First-principles data

| compound | symmetry | case | theory | remark | result | experiment |
|---|---|---|---|---|---|---|
| Cs₃RbTe₂ | P-4m2 | - | optPBE-vdW | - | volume 58.2 Å³ per atom | - |
| InAsS | P2₁/m | +1.6% [100] uniaxial strain | r²SCAN+SOC | - | volume 22.4 Å³ per atom | - |
| CrFeB₈ | P2/m | - | PET-OMAD-S (machine-learned potential) | - | shear modulus (Hill average) 210.6 GPa; Young's modulus (Hill average) 500.2 GPa; highest zone-centre vibration of the computed cell 913.4 cm⁻¹; energy of mixing from FeB4 and CrB4 in the Pnnm structure -6.339 meV/atom; Poisson's ratio (Hill average) 0.187; longitudinal speed of sound in a polycrystal 10.98 km/s | - |
| Ca₂La₄Sn₂CN | I4/mmm | - | DFT-HSE06 | - | transverse speed of sound in a polycrystal 2.969 km/s; elastic Debye temperature 327.5 K | - |
| ZnCdTe₂ | P-4m2 | SL with (m, n) = (1, 1) | DD-r²SCANH | - | calculated band gap 2.02 eV | - |
| MgCu₃B | P6₃/mmc | - | DFT-HSE06 | - | density of states within about 0.2 eV of the Fermi level 0.143 states/eV per atom | - |
| AlGaNP | P1 | - | DFT (LDA) | doubtful: it includes the strain energy of another functional's geometry | formation energy -0.66 eV per atom | - |
| ScAlN2 | P3m1 | -2.25% uniaxial strain along [11-20], other dimensions held | rev-vdW-DF2 | - | calculated smallest direct gap 3.081 eV | - |
| wurtzite aluminum antimonide | - | (0001) biaxial strain, ε = -0.75% | DFT-r2SCAN | - | volume 29.2 Å³ per atom | unstrained AlSb (F-43m): volume 28.86 Å³/atom (diffraction) |
| MgHgBe₂Te₄ | P3m1 | - | DFT-HSE06 | - | calculated band gap 1.58 eV | - |
| AgYPd₂ | P4/mmm | - | DFT-r2SCAN | - | formation energy -0.62 eV per atom | - |
| β-Ga2O3 | C2/m | -1% uniaxial strain along [010] | DFT-r2SCAN | - | lattice constant a 12.32 Å; lattice constant b 3.009 Å; lattice constant c 5.807 Å; density 5.953 g/cm³; mean distance to the nearest neighbour 1.861 Å; shortest distance from O to its first shell of neighbours 1.833 Å | Ga2O3 (C2/m): a = 12.226, b = 3.039, c = 5.808 Å (295 K, powder X-ray diffraction, on the paper's own axes); unstrained Ga2O3 (beta, C2/m): density 5.88 g/cm³ |
| AlSc2In | Pmmm | on the lattice of MgSc2In | MACE-MPA-0 (machine-learned potential) | without LO-TO splitting | highest zone-center phonon 220 cm⁻¹ | - |
| MgSc₂HfO₆ | R-3 | - | DFT-HSE06 | - | volume 12.1 Å³ per atom | - |
| CsSnF3 | R3c | - | DFT-r2SCAN | - | lowest optical phonon at the zone centre (negative if imaginary) 54.01 cm⁻¹; mean electronic relative permittivity 2.556; long-wavelength refractive index (mean over directions) 1.599; birefringence (extraordinary less ordinary index) 0.000 | - |
| ZnSnBi₂ | R3m | - | DFT-r2SCAN | without LO-TO splitting | highest zone-center phonon 179 cm⁻¹ | - |
| CuAuAgIn | I-4m2 | - | DFT-r2SCAN | - | lowest optical phonon at the zone centre (negative if imaginary) 88.58 cm⁻¹ | - |
| CsRb₃Cl₈ | Cm | same cell size and shape as CsRb₃Br₈ | PBEsol+D3(BJ) | - | calculated smallest direct gap 2.525 eV | - |
| BaNi | P6₃/mmc | - | SevenNet-0 (machine-learned potential) | without LO-TO splitting | highest zone-center phonon 107 cm⁻¹ | - |
| CsRbLi₂I₄ | Imm2 | (100) biaxial strain, ε = -1% | DFT-PBEsol | without LO-TO splitting | highest zone-center phonon 330 cm⁻¹ | - |
| KYO₂ | P6₃/mmc | - | DFT (LDA) | - | calculated band gap 4.00 eV | - |
| molybdenum dinitride (MoN₂) | P-6m2 | 5 GPa | DFT-r2SCAN | without LO-TO splitting | highest zone-center phonon 1114 cm⁻¹ | - |
| BaPt₂Ni | R-3m | - | PBEsol+DMFT | - | largest lasting moment of a d shell in the paramagnet 0.281 μB; largest instantaneous moment of a d shell 1.022 μB; mass enhancement of the quasiparticles 1.442 | - |
| BaPt₃ | R-3m | - | DFT-PBEsol | - | formation energy -0.57 eV per atom | - |